Simulation summary

compound, space group, functional, volume [Å³ per atom], lab value
SSc5Se4, #87, DFT (r2SCAN), 20, -
gamma-F2Sn, #92, DFT (r2SCAN), 18, F2Sn (P212121): volume 18.11 Å³/atom (diffraction)
BCu2GaSe4, #82, DFT (r2SCAN), 19, -
δ′-NNb, #194, DFT (r2SCAN), 11, volume 10.55 Å³/atom (diffraction)
Ca6PdO8, Fm-3m, DFT (r2SCAN), 14, -
AgIn3Sb2Te2, P-4m2, r2SCAN+rVV10, 34, -
MgMnO4Zn, #74, r2SCAN+U, 10, -
Ba4InNbO8, #65, DFT (r2SCAN), 17, -
α2-AlTi3, -, DFT (r2SCAN), 17, "volume 16.72 Å³/atom (300 K, diffraction)"
InSe, #139, DFT (r2SCAN), 25, -
AlCCr2, #160, DFT (r2SCAN), 11, -
Cu2O3Si, #44, DFT (r2SCAN), 11, -